Simulation summary

crystal	symmetry	case	measured	method	remark	result
Hf₅ZrO₆	#174	under +4.5% shear between [1-100] and [0001]	-	HISS	doubtful	calculated E_g (direct) 0.292 eV
Y2ZrScP2	Immm	+0.8% biaxial strain in the (001) plane	-	DFT (PBEsol)	-	frequency of the lowest Γ-point optical mode (negative values denote imaginary frequencies) 120.6 cm⁻¹
InGaAlAs₃	#186	-	-	PET-OMat-S (machine-learned potential)	without LO-TO splitting	highest-frequency Γ mode without LO–TO splitting 350 cm⁻¹
KSc₂NbO₆	#146	-	-	HSE06 hybrid DFT	-	calculated E_g (direct) 5.098 eV
ScBiS₃	#161	+1.6% uniaxial strain parallel to [1-100]	-	DFT-LDA	-	calculated E_g (direct) 1.530 eV
Nb₅Ga	#10	-1.5% uniaxial strain parallel to [100]	-	r2SCAN meta-GGA	-	longest Nb–neighbour distance in the first coordination sphere 3.463 Å
TaPt	#123	-	-	EAM (force field)	doubtful: it relaxed to a cell whose proportions differ from the given one's by over 8%	atomic volume 16.6 A^3/atom
Zr3SiO8	I-42m	-	-	rigid-ion Morse (force field)	-	atomic volume 10.9 A^3/atom
Ta₄AuSiC₂	#187	-	-	mBEEF	-	atomic volume 13.9 A^3/atom
Cu4TiTe4	I-42m	-	-	B3PW91	-	calculated band gap E_g 2.08 eV
SnSiGe₂	#6	-1% uniaxial strain parallel to [010]	-	DFT (PBEsol)	-	atomic volume 24.7 A^3/atom
NiCu₂Zn	#123	-	volume 12.01 Å³/atom (diffraction)	DFT (PBEsol)	-	atomic volume 11.4 A^3/atom
Ta₂Co	#140	(110) plane strained biaxially by +2%, remaining dimensions unchanged	unstrained Ta2Co (C16, I4/mcm): band gap 0 eV (a metal, no gap)	PBEsol+DMFT	-	calculated band gap E_g 0.00 eV
Ca2LaNbO6	R3	+2% biaxial strain in the (0001) plane	-	MACE-MPA-0 (machine-learned potential)	-	atomic volume 15.2 A^3/atom
SrSnBr₆	#225	-	-	r2SCAN meta-GGA	-	frequency of the lowest Γ-point optical mode (negative values denote imaginary frequencies) -34.57 cm⁻¹
Li2ClI	I-42d	-	-	mTASK	-	calculated band gap E_g 7.98 eV